DFT results

Calculations on ordered NiGe0.25Si0.75 in #6 with DFT-LDA yield a volume of 11.8 Å³ per atom. Calculations on SnZrSr2O6 in #225 with DFT (PBE) yield a volume of 14.3 Å³ per atom. With PET-OMat-S (machine-learned potential), we obtain for LaZn3PbSi in P63/mmc a volume of 21.8 Å³ per atom. Experiment gives GaP (F-43m) a volume of 20.24 Å³/atom (diffraction). With r2SCAN meta-GGA, we obtain for GaP a volume of 20.6 Å³ per atom. Experimentally, ZnSe (F-43m) has a volume of 22.55 Å³/atom (diffraction). With DFT (PBE), we obtain for ZnSe a volume of 23.5 Å³ per atom. With DFT (PBEsol), we obtain for AlAgAu in #160 a volume of 16.5 Å³ per atom. Calculations on In2BAs3 in #8 with PET-OMAD-S (machine-learned potential) yield a volume of 22.5 Å³ per atom. With DFT (PBEsol), we obtain for Ag4AuCuSn6 in R-3 a volume of 21.8 Å³ per atom. Calculations on Si2C in Fd-3m with PET-OMAD-S (machine-learned potential) yield a volume of 11.0 Å³ per atom. Calculations on SnNiNb4 in #124 with DFT (PBEsol) yield a volume of 17.3 Å³ per atom. Calculations on As2Sb2Se3Te3 in #2 with r2SCAN+D3(BJ) yield a volume of 27.9 Å³ per atom. With PET-OMat-S (machine-learned potential), we obtain for ordered PtGe0.5Si0.5 in #31 a volume of 16.1 Å³ per atom. Calculations on MgCdZnO3 in C2/m with DFT (PBEsol) yield a volume of 10.8 Å³ per atom. Calculations on ordered CdSe0.5Te0.5 in #160 with MACE-MPA-0 (machine-learned potential) yield a volume of 33.4 Å³ per atom. Calculations on InGaTe2 in P-6m2 with vdW-DF-C09 yield a volume of 32.7 Å³ per atom. Measurements on FePt (P4/mmm) find a volume of 13.80 Å³/atom (diffraction). With MEAM (force field), we obtain for FePt in #166 a volume of 13.5 Å³ per atom. Calculations on Na3SI in #221 with r2SCAN meta-GGA yield a volume of 29.4 Å³ per atom. With vdW-DF, we obtain for ordered Zn0.25Cd0.75O in #215 a volume of 16.4 Å³ per atom. Calculations on Mg5ZnO6 in C2/m with DFT (PBE) yield a volume of 9.7 Å³ per atom. When VBiO4 (I41/amd) is measured, the volume is 14.63 Å³/atom (diffraction). Calculations on tetragonal zircon VBiO4 in #141 with PET-OMAD-S (machine-learned potential) yield a volume of 14.2 Å³ per atom. Calculations on ordered GeSe0.5Te0.5 in #11 with rev-vdW-DF2 yield a volume of 25.6 Å³ per atom. Measurements on SnO2 (P42/mnm) find a volume of 11.91 Å³/atom (diffraction). Calculations on rutile SnO2 in #136 with DFT (PBE) yield a volume of 12.5 Å³ per atom. With DFT (PBE), we obtain for SnS2 in Fd-3m a volume of 24.4 Å³ per atom. Calculations on W2IrRuO10 in #8 with PET-OMat-S (machine-learned potential) yield a volume of 13.5 Å³ per atom.